Simulation summary

| Compound | Space group | System | Functional | Remark | Result | experiment |
|---|---|---|---|---|---|---|
| RbCl | Pm-3m | - | r2SCAN+rVV10 | - | EST (hole) 0.81 eV; single-particle level of the hole polaron measured from the VBM 2.58 eV; hole hopping activation energy Ea 0.24 eV | - |
| InMgCl3 | No. 62 | - | r2SCAN+rVV10 | - | net spin moment 0.0 μB/atom | - |
| dimerized H2N–Si(NH)–Si–CH3 surface strained by +0.5% | - | - | DFT (PBE) | - | strain plus steric repulsion energy 1.12 eV per dimer; ionization energy 3.08 eV | - |
| AlCdCl4 | No. 2 | - | r2SCAN meta-GGA | - | electronic dielectric permittivity εel (r2SCAN meta-GGA) 3.03 | - |
| Rh–GaP(110) junction with 2 ML of AlP inserted at the interface | - | - | DFT (PBEsol) | - | log₁₀ D(E_midgap) 13.54 per eV and cm²; separation work 2.20 J/m² | - |
| SrPbB2O6 | No. 148 | - | r2SCAN+rVV10 | - | net spin moment 0.0 μB/atom | - |
| InLu3Se6 | No. 43 | - | DFT (PBEsol) | - | theoretical minimum direct energy gap 1.25 eV | - |
| LuInO3 | R-3 | ion: Cu, by: interstitial, directions: 1 | r2SCAN (on a learned potential's structures, which DFT didn't relax again where its forces were small, with any size correction from that potential's own relaxations) | - | diffusion barrier for interstitial Cu 1.19 eV | - |
| Nb4N5 | No. 87 | - | r2SCAN meta-GGA | - | net spin moment 0.0 μB/atom | - |
| LiGaS2 | Pna21 | - | r2SCAN+rVV10 | - | volume 20 Å³ per atom | volume = 19.90 Å³/atom (diffraction) |
| MgLi4Te3 | No. 73 | - | HSE06 hybrid DFT | - | theoretical minimum direct energy gap 3.37 eV | - |
| NiBaKF7 | No. 4 | - | r2SCAN+U | - | D_calc 3.54 g cm⁻³; decomposition energy (negative if stable) 113 meV per atom | - |
| BiCuBa | No. 194 | - | r2SCAN meta-GGA | - | volume 31 Å³ per atom | volume = 30.43 Å³/atom (diffraction) |
| Th2RuPtPb | Pmc21 | (120) surface | RPBE | on (120), nearest to Ru and Th | RPBE activation energy for N2 dissociation from the gas phase 1.15 eV; DFT-RPBE N2 dissociation barrier relative to the adsorbed molecule 1.59 eV; RPBE transition-state energy for N2 dissociation 1.15 eV; dissociative chemisorption energy of N2 with fragments on neighbouring sites at the RPBE level 0.23 eV | - |
| AlBePt2 | No. 225 | (331) surface plane | r2SCAN meta-GGA | - | surface energy σ 1.3 J/m² | - |
| calcite-type aluminum orthoborate | - | - | HSE06 hybrid DFT | - | theoretical energy gap 7.9 eV | - |
| Sn2Cu7S8 | No. 216 | - | r2SCAN meta-GGA | - | volume 19 Å³ per atom | - |
| W2TaB4 | No. 71 | - | r2SCAN meta-GGA | - | D_calc 14.32 g cm⁻³; decomposition energy (negative if stable) 29 meV per atom; atomization energy per atom 7.46 eV/atom; D(EF) 0.30 per eV per atom | - |
| MgLu2O4 | No. 227 | - | r2SCAN meta-GGA | - | volume 14 Å³ per atom | - |
| Cs2KH3 | P4/mmm | - | r2SCAN+rVV10 | - | net spin moment 0.0 μB/atom | - |
| yttrium cobaltite (YCoO3) | No. 11 | - | r2SCAN+U | - | net spin moment 0.0 μB/atom | - |
| GaSb–AlSb alloy (40% AlSb) doped with Ge to 10^19.33 cm⁻³, grown at 700 °C, anion share 0 and a hydrogen partial pressure of 10^−3 bar, with a post-growth anneal at 350 °C | - | - | HSE (33% exact exchange) defect energies in mass action | in holes, at the solubility limit | log10 of the maximum achievable doping in cm⁻³ 20.09 | - |
| Ni2LaSrN2 | No. 115 | (102) surface plane | r2SCAN meta-GGA | - | surface energy σ 1.2 J/m² | - |
| Pb2BF6Cl | No. 8 | - | HSE06+D3 | - | theoretical energy gap 5.0 eV | - |
| MnAlSi | Fdd2 | - | r2SCAN meta-GGA | - | formation energy from the elements -0.3 eV/atom | - |
| Pt/Ru(0001) at −2% strain, 220 °C | - | - | PBE | - | normalized first moment of the d-projected DOS -2.86 eV; minimum exchange energy with the second layer 0.44 eV; CO adsorption energy E_ads -1.28 eV; CO–metal stretching vibration frequency in the atop geometry 502 cm-1; C–O stretching frequency of atop CO 2072 cm-1 | - |
| B4AsP3 | P-43m | - | r2SCAN meta-GGA | - | shear elastic modulus 163 GPa; elastic modulus 367 GPa | - |
| Nb3Ti2Ge3 | No. 63 | - | r2SCAN meta-GGA | - | formation energy from the elements -0.6 eV/atom | - |
| Li6Al2GeO8 | P-1 | element: Li, temperature: 600, vacancies: 4 | PET-MAD corrected by r2SCAN, by classical dynamics | - | log₁₀ Dtr of Li (or upper bound) at 600 K for a vacancy fraction of 4% on its sublattice (classical MD, DFT-corrected potential) -6.02 cm²/s; base-10 logarithm of the lithium ion conductivity (or its upper limit) at 600 K with 4% vacancies on the lithium sublattice from molecular dynamics using a DFT-corrected interatomic potential -0.61 S/cm; Ea for Li diffusion (4% Li-site vacancies, DFT-corrected MLIP-MD) 0.30 eV | - |
| H3C–Si–O–Si(NH)–SH surface dimer | - | - | DFT (PBE) | - | strain plus steric repulsion energy 1.12 eV per dimer | - |
| Be4B6O12Te | I-43m | - | r2SCAN meta-GGA | - | volume 8 Å³ per atom | - |
| hexagonal lithium peroxide | No. 194 | - | r2SCAN meta-GGA | - | net spin moment 0.0 μB/atom | - |